formula; symmetry; system; functional; remark; result; expt.
scheelite-type NaO₄I; -; (001) slab, thickness t = 11.7 Å; SCAN; doubtful: it includes the strain energy of another functional's geometry; surface energy 0.27 J/m2; -
Hf₂CN; #123; -; WC; -; "density of states within about 0.4 eV of the Fermi level 0.220 states/eV per atom; shear modulus (Hill average) 201.8 GPa; Young's modulus (Hill average) 486.5 GPa; energy of mixing from HfN and HfC in the Fm-3m structure -63.64 meV/atom; Poisson's ratio (Hill average) 0.205; longitudinal speed of sound in a polycrystal 6.377 km/s"; -
CuSbS₂; #62; (100) slab, thickness t = 6.0 Å; PBEsol; -; theoretical band gap 0.25 eV; CuSbS2 (Pnma): optical gap = 1.4 eV (taken as an indirect edge, at an unstated temperature, by diffuse reflectance, on a powder)
HfTiO4; C2/m; (100) surface, 12.1 Å film; PBEsol; -; ionization energy 7.43 eV; -
InAl₂P₂As; #156; -; PBEsol; -; "theoretical widest gap near the Fermi level 0.669 eV; theoretical gap between filled and empty levels 0.669 eV"; -
BaMn2P2; I4/mmm; -; PBEsol; -; "lattice constant a 3.751 Å; lattice constant c 12.61 Å; density 5.788 g/cm³; mean distance to the nearest neighbour 2.451 Å; shortest distance between two atoms 2.245 Å"; -
TaMoN₂; #25; -; PBE; -; energy of formation -0.75 eV/atom; -
W₂MoSi₆; #12; -; PET-MAD-S 1.6 (machine-learned potential); -; energy of formation -0.36 eV/atom; -
galena (PbS); Fm-3m; -; TPSS; -; theoretical smallest direct gap 0.315 eV; smallest direct gap = 0.41 eV (rocksalt, 300 K, direct)
WMo₂; #69; (001) slab, thickness t = 19.9 Å; PBEsol; -; theoretical band gap 0.00 eV; -
ordered In₀.₄Ga₀.₂Al₀.₄As; #160; -; PET-OMAD-S+D3(BJ) (machine-learned potential); -; elastic Debye temperature 281.3 K; -
AgCuAl2; R3m; (11-20) surface, 5.8 Å film; vdW-DF; -; density of states within about 0.2 eV of the Fermi level 0.366 states/eV per atom; -
CaMgF₄; #65; -; HSE06@PBE; -; "theoretical widest gap near the Fermi level 8.873 eV; theoretical gap between filled and empty levels 8.873 eV"; -
CuSe₂; #205; Ni-on-Cu substitution (Ni_Cu), 1/8 substitution; PBEsol; -; density of states within about 0.4 eV of the Fermi level 0.554 states/eV per atom; -
ordered InAs₀.₅Sb₀.₅; #156; -; PET-OMAD-S (machine-learned potential); -; bulk modulus 45 GPa; -
HfTiN; #65; (010) slab, thickness t = 11.2 Å; PBEsol; -; work function 3.62 eV; -
fcc La; #225; -; PBEsol+SOC; -; density of states within about 0.4 eV of the Fermi level 1.748 states/eV per atom; -
rock-salt PbSe; Fm-3m; (001) surface, 18.5 Å film; WC; doubtful: it includes the strain energy of another functional's geometry; surface energy 0.27 J/m2; -
NiTeSe; #156; S-on-Te substitution (S_Te), 1/9 substitution; PBEsol; -; density of states within about 0.4 eV of the Fermi level 0.483 states/eV per atom; -
GeSi2; Cm; neutral Ge-on-Si antisite (site 2 of 8), 24-atom cell; PBEsol; -; "theoretical widest gap near the Fermi level 0.378 eV; theoretical gap between filled and empty levels 0.378 eV"; -
MgCd₄HgSe₄S₂; #8; -; LAK; doubtful: it includes the strain energy of another functional's geometry; energy of mixing from MgCd4HgSe6 and MgCd4HgS6 in the Cm structure 12.83 meV/atom; -
LaYCl6; P-6; -; PBE; -; bulk modulus 35 GPa; -
ordered In₀.₈Ga₀.₂Sb; #44; -; LDA; -; energy of formation -0.11 eV/atom; -
RuRhGa₂; #225; (110) slab, thickness t = 8.5 Å; PBEsol; -; work function 4.84 eV; -